Task: estimate the PBEsol result for CoNi$_{3}$Si$_{2}$ [P2$_{1}$/m, No. 11].
Answer: density of states N(E) averaged over approximately E$_{F}$ ± 0.4 eV 0.507 states/eV per atom

Q: What does BLYP give for NaAuRe2O8 [I-4] (at 4.5 GPa)?
A: The conduction-band effective mass is 0.79 m₀.

Task: estimate the PBE result for Pr$_{2}$VCrO$_{6}$ [P4/mmm, No. 123].
Answer: density of states N(E) averaged over approximately E$_{F}$ ± 0.2 eV 1.826 states/eV per atom, spin polarization P close to the Fermi level 95.83 % and maximum spin magnetic moment on a single atom 2.580 Bohr magnetons

Task: estimate the r²SCAN+rVV10 result for Sb$_{4}$SeTe$_{5}$ [R$\bar{3}$m, No. 166] (remark: doubtful: the gap is so narrow that the bands may be crossed or inverted).
Answer: theoretical direct band gap 0.058 eV

Q: What does PBEsol give for BaSiO3 [Amm2] (-1% biaxial strain in the (001) plane)?
A: The lattice constant a is 3.160 angstrom, the unit cell dimension b is 6.270 angstrom, the lattice parameter c is 6.549 angstrom, the ρ is 5.462 g/cm^3, the avg. NN distance r$_{NN}$ is 1.857 angstrom and the shortest O–X distance (X in the first shell) is 1.619 angstrom.
Experimentally, unstrained BaSiO3 (orthorhombic, P212121) has a density of 4.399 g/cm³ (298 K).

Task: estimate the revPBE result for LaTi$_{3}$Si$_{4}$ [Pm, No. 6] (biaxially strained by -3.6% in the (010) plane, cell otherwise fixed).
Answer: density of states N(E) averaged over approximately E$_{F}$ ± 0.2 eV 0.572 states/eV per atom

Q: What does PET-OMAD-S (machine-learned potential) give for RuCu [R$\bar{3}$m, No. 166]?
A: The frequency of the lowest Γ-point optical mode (negative values denote imaginary frequencies) is 138.8 1/cm.

Task: estimate the EAM (force field) result for CoNiCu$_{2}$ [P3m1, No. 156].
Answer: cell volume per atom 11.5 Å3/atom

Q: What does PBEsol give for NbZrO$_{4}$ [P4/mmm, No. 123]?
A: The formation enthalpy is -2.98 eV/atom.

Task: estimate the PBEsol result for In$_{3}$GaP$_{2}$As$_{2}$ [Amm2, No. 38] (at 1 GPa).
Answer: longest P–X distance (X = first-shell neighbor) 2.541 angstrom and (V − V$_{0}$)/V$_{0}$ -1.492 %

Task: estimate the PBEsol result for Sc3In2N5 [I4/mmm] (remark: doubtful: the gap is so narrow that the bands may be inverted).
Answer: directional harmonic mean hole mass ⟨1/m$_{h}$*⟩⁻¹ 0.477 m₀

Q: What does SevenNet-0+D3(BJ) (machine-learned potential) give for HgCdZnTe$_{3}$ [P3m1, No. 156]?
A: The formation enthalpy is -0.28 eV/atom.

Q: What does PBEsol give for BST50 [Cm, No. 8] ((001) plane strained biaxially by +4.5%)?
A: The theoretical electronic band gap is 2.44 eV.
Measurements on Ba0.5Sr0.5TiO3 (alloy, Pm-3m) find an optical gap of 3.96 eV (film).

Task: estimate the Stillinger-Weber (force field) result for a two-dimensional (2D) nanosheet of WSSe (-0.75% uniaxial strain along the shortest lattice vector).
Answer: E$_{strain}$ 0.636 meV atom⁻¹ and uniaxial membrane stress (negative in compression) -0.921 N/m

Task: estimate the PBE+D3(BJ) result for Ge$_{2}$SSe$_{3}$ [P3m1, No. 156].
Answer: cell volume per atom 21.5 Å3/atom

Task: estimate the PBE result for scheelite-type HfSiO4 [I41/a].
Answer: cell volume per atom 9.9 Å3/atom
In the lab, HfSiO4 (I41/amd) shows a volume of 10.73 Å³/atom (diffraction).

Task: estimate the PBEsol result for NaCu$_{3}$O$_{2}$ [R$\bar{3}$m, No. 166] (remark: doubtful).
Answer: conduction-band effective mass 3.11 m₀

Q: What does r²SCAN+rVV10 give for CdPbO2 [P4/nmm]?
A: The theoretical direct band gap is 1.894 eV.

Q: What does PET-MAD-S 1.6 (machine-learned potential) give for ZrTi$_{3}$Si$_{8}$ [Amm2, No. 38] (uniaxial strain ε = -0.75% along [100])?
A: The E$_{strain}$ is 0.584 meV atom⁻¹ and the uniaxial normal stress (compression negative) is -1.677 GPa.

Q: What does rSCAN give for BaYAs [I4/mmm, No. 139] ((110) plane strained biaxially by +2%)?
A: The density of states N(E) averaged over approximately E$_{F}$ ± 0.2 eV is 0.922 states/eV per atom.

Q: What does PBE+D3(BJ) give for trigonal indium(III) sulfide [P$\bar{3}$m1, No. 164] ((0001) plane strained biaxially by -1%) (remark: doubtful)?
A: The ⟨ε$_{∞}$⟩ is 7.920 and the n$_{∞}$ (orientational average) is 2.814.
Measurements on In2S3 (γ, P-3m1) find a refractive index of 3.06 (300 K, As-doped). Measurements on unstrained In2S3 (I41/amd) find an electronic permittivity of 6.5.

Task: estimate the PBEsol result for AgWP$_{2}$Se$_{6}$ [C2, No. 5].
Answer: theoretical electronic band gap 0.00 eV

Q: What does MACE-MPA-0+D3(BJ) (machine-learned potential) give for CsAu$_{3}$Se$_{2}$ [P$\bar{3}$m1, No. 164] ((10$\bar{1}$0) plane strained biaxially by -0.75%)?
A: The cell volume per atom is 29.2 Å3/atom.
As measured, unstrained CsAu3Se2 (P-3m1) has a volume of 29.64 Å³/atom (diffraction).

Task: estimate the r2SCAN result for W$_{3}$Mo$_{5}$ [Cmm2, No. 35] (under uniaxial strain of +3.6% in the [100] direction, other dimensions fixed).
Answer: avg. NN distance r$_{NN}$ 2.768 angstrom, shortest W–X distance (X in the first shell) 2.768 angstrom and longest W–X distance (X = first-shell neighbor) 2.775 angstrom